DFT results

Mg2SiO4 (P-3m1) (uniaxial strain ε = -1% along [0001]) was studied in PBEsol (remark: without LO-TO splitting), where its maximum zone-center phonon frequency (no LO-TO splitting) equals 970 cm⁻¹. When unstrained Mg2SiO4 (Fd-3m) is measured, the highest zone-centre phonon is 834 cm⁻¹ (Raman).